HISS gives CuSn4 in No. 68 (under uniaxial strain of -2% in the [010] direction) a calculated band gap E_g of 0.00 eV.
HSEsol predicts that GaAl3N4 in Amm2 (-1.5% biaxial strain in the (001) plane, other dimensions held) has a calculated band gap E_g of 4.28 eV. Experiment gives Al0.75Ga0.25N (alloy, wurtzite, P63mc) a band gap of 5.25 eV (film, 300 K, deep-UV photoluminescence).
M06-HF gives hexagonal WSi2 in P6222 (+1.6% uniaxial strain along [11-20], other dimensions held) a calculated band gap E_g of 4.80 eV. Experimentally, WSi2 (hexagonal, P6222) has a band gap of 0.4 eV (film, thermal gap from intrinsic region above 800 K, metastable phase, sheet resistivity vs temperature).
PBEsol gives Rb2In2SiGe3O12 in P1 a calculated band gap E_g of 2.57 eV.
vdW-DF predicts that tetragonal BaMoO4 (+1.5% (001) biaxial strain, out-of-plane dimension fixed) has a calculated band gap E_g of 3.75 eV. Experiment gives unstrained BaMoO4 (scheelite, I41/a) an optical gap of 4.5 eV (powder, ball-milled 5 h at 500 rpm, crystallite size 24 nm, UV-Vis absorption).
OFR2 gives Zr8CN in Fm-3m a calculated band gap E_g of 0.00 eV.
HSE06 predicts that Ga2Se2Te in No. 166 (biaxially strained by +0.5% in the (0001) plane) has a calculated band gap E_g of 0.00 eV.
HSE06 predicts that ordered Mg0.5Cd0.5S in No. 1 has a calculated band gap E_g of 2.99 eV.